According to r2SCAN+rVV10, RuC2O2I2 in P-1 has an atomic volume of 22.9 A^3/atom.
According to r²SCAN, CrGaB in Cmcm has an atomic volume of 10.2 A^3/atom.
According to HSE06, BaTa6O16 in Amm2 has an atomic volume of 13.1 A^3/atom.
According to r2SCAN+U, scheelite VScO4 has an atomic volume of 10.4 A^3/atom. Experiment gives VScO4 (I41/amd) a volume of 11.79 Å³/atom (296 K, diffraction).
According to r2SCAN+rVV10, Cs7AsTe2 in P2/m has an atomic volume of 51.0 A^3/atom.
At the PBEsol level, ScCaS2 in R-3m shows an atomic volume of 19.2 A^3/atom.
At the r²SCAN level, Mg3Si8O19 in C2/c shows an atomic volume of 12.0 A^3/atom.
At the PBEsol level, Ni4Co2Ac3B6C3 in I4/mmm shows an atomic volume of 11.9 A^3/atom.
According to r²SCAN, HoPd3S4 in Pm-3n has an atomic volume of 18.4 A^3/atom.
According to LDA, BiPbPd5 in Cm has an atomic volume of 16.7 A^3/atom.
At the r2SCAN+rVV10 level, Sc2In2C in P-3m1 shows an atomic volume of 19.3 A^3/atom.
At the r²SCAN level, Fe2C in Pnnm shows an atomic volume of 9.5 A^3/atom.
According to r²SCAN, Ti6TlO4N4 in Pmmn has an atomic volume of 11.9 A^3/atom.
At the r2SCAN+rVV10 level, Be4PoSe3 in I-42m shows an atomic volume of 18.8 A^3/atom.
According to r²SCAN, Fe5YAs in P4/nmm has an atomic volume of 14.9 A^3/atom.
At the r2SCANh level, Sn6TiGa16NiO40 in P1 shows an atomic volume of 11.6 A^3/atom.